Simulation summary

Compound & Symmetry & System & lab value & Method & Remark & Result \\
\hline
CaPdSn & F-43m & - & - & r2SCAN meta-GGA & - & density 5.97 g/cm³; formation energy with respect to competing phases 183 meV/atom; energy of cohesion 3.81 eV/atom; total DOS at the Fermi energy 0.79 per eV per atom \\
BaZn2P2 & P-3m1 & - & - & r2SCAN meta-GGA & - & electron DOS mass 2.07 m_0; m*e along the lightest axis 0.34 m_0; largest principal value of the conduction-band effective mass tensor 1.50 m_0; vertical energy gap from the conduction band edge to the next band up 1.21 eV; hole DOS mass 0.80 m_0; minimum eigenvalue of the hole effective-mass tensor 0.33 m_0 \\
ZnCl2 & R3 & - & - & r2SCAN meta-GGA & - & electronic contribution to the dielectric constant 2.67 \\
SnSe2 & Pmc2_1 & temperature: 300, bands: hse06, carriers: electrons, doping: 19 & - & r2SCAN's bands fitted to HSE06's (with spin-orbit coupling) & - & HSE06+SOC band gap of the bands used 1.37 eV \\
C40 TiSi2 & - & - & - & DFT (PBEsol) & - & thermal pressure coefficient at 300 K (PBEsol) 4.14 MPa/K \\
SnGeSi2H2 & P3m1 & - & - & r2SCAN+rVV10 & - & density 3.71 g/cm³; energy of cohesion 3.52 eV/atom \\
Ti2Nb & P-3m1 & - & - & r2SCAN meta-GGA & - & cell volume per atom 17.6 Å3/atom \\
Ba2ZnMoO6 & Fm-3m & - & - & r2SCAN with independent particles and HSE06's gap, at long wavelengths & - & long-wavelength birefringence in the independent-particle approximation 0.000; n(0) (IPA) 2.25 \\
CsSn2Br5 & I4/mcm & - & band gap 3.3 eV (powder, diffuse reflectance) & HSE06 hybrid DFT & - & calculated smallest direct band-gap energy Eg,dir 3.34 eV \\
Cd2Os(CN)6 & P-31m & - & - & r2SCAN+rVV10 & without LO-TO splitting & highest Γ-point phonon frequency 2170 cm^-1 \\
TlCu2S2 & I4/mmm & - & volume 19.09 Å³/atom (diffraction) & r2SCAN+rVV10 & - & cell volume per atom 18.7 Å3/atom \\
KSrPd2H4 & P4/mmm & - & - & r2SCAN meta-GGA & - & density 5.08 g/cm³; formation energy with respect to competing phases 36 meV/atom; energy of cohesion 2.97 eV/atom; total DOS at the Fermi energy 0.15 per eV per atom \\